With PET-MAD-S 1.6 (machine-learned potential), we obtain for orthorhombic zirconium molybdate (-1% uniaxial strain along [001]) a V/N of 18.0 Å^3/atom. As measured, unstrained ZrMo2O8 (Pmn21) has a volume of 17.87 Å³/atom (diffraction).

Calculations on Ir3MnV2 in No. 123 with vdW-DF (remark: doubtful) yield a D(E) averaged from about 0.4 eV below to about 0.4 eV above E_F of 1.164 states/eV per atom, a degree of spin polarisation around E_F of -29.87 % and a maximum local spin moment of 3.459 μ_B.

Calculations on CdHgSe3Zn in No. 9 (-1% uniaxial strain along [010]) with PET-OMat-S (machine-learned potential) yield a V/N of 27.8 Å^3/atom.

With HSE06 hybrid DFT, we obtain for MgPb4S4Se in No. 166 a V/N of 25.3 Å^3/atom.

With DFT (PBEsol), we obtain for Al5HfTaTi in No. 123 a formation energy from the elements of -0.36 eV/atom.

Calculations on H4OY2 in No. 166 with MACE-MPA-0 (machine-learned potential) yield a V/N of 9.9 Å^3/atom.

With r2SCAN meta-GGA, we obtain for B2CdGeO6 in No. 148 a V/N of 9.7 Å^3/atom.

With DFT-LDA, we obtain for scheelite-type barium tungstate in No. 88 a formation energy from the elements of -2.95 eV/atom. Measurements on BaWO4 (I41/a) find a formation enthalpy of -1703 kJ/mol (298 K).

Calculations on AlGa3P3Sb in No. 160 with GFN1-xTB (tight binding) yield a Hill shear modulus of 21.12 GPa, a VRH-averaged elastic modulus E of 57.26 GPa, an elastic tensor component C11 of 99.10 GPa, an elastic tensor component C12 of 62.53 GPa, an elastic tensor component C13 of 36.10 GPa and an elastic tensor component C33 of 128.7 GPa.

Calculations on L10 InMg with r2SCAN meta-GGA yield a calculated band gap of 0.00 eV.

Calculations on V2MoMn in P4/mmm with HISS yield a V/N of 12.8 Å^3/atom.

With DFT (PBEsol), we obtain for Br5CsRb3Tl in No. 1 a Hill shear modulus of 6.41 GPa, a VRH-averaged elastic modulus E of 16.66 GPa, an ω_max(Γ) of the simulation cell of 105.2 cm⁻¹, an excess enthalpy over a mechanical mixture of I4 Cs4TlBr5 and I4 Rb4TlBr5 of 3.429 meV/atom, a ν_VRH of 0.300 and a longitudinal wave speed c_L in a polycrystal of 2.342 km s⁻¹.